In the lab, ScN (Fm-3m) shows a band gap of 0.9 eV. HSE03 gives rock-salt ScN [Fm-3m] a computed energy band gap of 0.70 eV.
DFT (PBE) gives YScAl4N6 [Cm] a computed energy band gap of 2.53 eV.
Experimentally, PtS2 (1T layered, P-3m1) has a band gap of 1.03 eV (few layers, film, 3.8 nm, 77 K, STS). DFT (LDA) predicts that a 2D sheet of PtS$_{2}$ [P$\bar{3}$m1, No. 164] (2L) has a computed energy band gap of 0.65 eV.
DFT (PBEsol) predicts that a (0001)-oriented slab of ScCd$_{3}$ (~7 Å thick, outermost Cd replaced by Zn) has a computed energy band gap of 0.00 eV.